DFT results

According to SevenNet-l3i5 (machine-learned potential), TiMnV$_{4}$Mo$_{2}$ (Pmmn, no. 59) ((001)-plane biaxial strain: -2.4%) has a mean atomic volume of 13.7 Å^3/atom.

According to MACE-MPA-0 (machine-learned potential), Sr$_{2}$CuSeO$_{6}$ (I4/m, no. 87) has a mean atomic volume of 12.2 Å^3/atom.

At the PET-OMat-S (machine-learned potential) level, Ti$_{3}$PtB$_{4}$ (Pmmm, no. 47) shows a mean atomic volume of 10.3 Å^3/atom.

According to MACE-MPA-0 (machine-learned potential), Hf2CoAl3 (P63/mmc) has a mean atomic volume of 16.2 Å^3/atom.

At the r2SCAN+rVV10 level, Ni$_{2}$CuSn (Fm-3m, no. 225) shows a mean atomic volume of 12.8 Å^3/atom. Experimentally, Ni2CuSn (Fm-3m) has a volume of 13.05 Å³/atom (diffraction).

According to PBEsol, AuSnAs (C2, no. 5) has a mean atomic volume of 24.2 Å^3/atom.

At the PBEsol level, Fe$_{8}$GaN$_{4}$ (I4/m, no. 87) shows a mean atomic volume of 9.3 Å^3/atom.

At the MACE-MPA-0 (machine-learned potential) level, V$_{2}$MoO$_{8}$ (P1, no. 1) (chemically ordered, Cm) shows a mean atomic volume of 13.7 Å^3/atom. In experiments on V2MoO8 (Cmm2), the volume is 13.18 Å³/atom (diffraction).

According to PBEsol, NbRuGe (P-6m2, no. 187) has a mean atomic volume of 15.1 Å^3/atom.

According to r2SCAN, Nb$_{4}$P$_{5}$ (I4/m, no. 87) has a mean atomic volume of 17.1 Å^3/atom.

At the SevenNet-l3i5+D3(BJ) (machine-learned potential) level, C$_{4}$H$_{3}$RuO$_{4}$P (Cc, no. 9) (remark: doubtful: it relaxed to a cell whose proportions differ from the given one's by over 8%) shows a mean atomic volume of 14.8 Å^3/atom.

According to r2SCAN, Sm$_{6}$TaO$_{12}$ (R-3, no. 148) has a mean atomic volume of 14.3 Å^3/atom.